First-principles data

| Crystal | Symmetry | Functional | Result | measured |
|---|---|---|---|---|
| calcite-type LuBO3 | - | PBE0 | volume 11.4 Å³ per atom | volume 11.31 Å³/atom (diffraction) |
| trigonal U2Sr2Rb2O9 | P-3m1 | r2SCANh | calculated band gap 3.25 eV | - |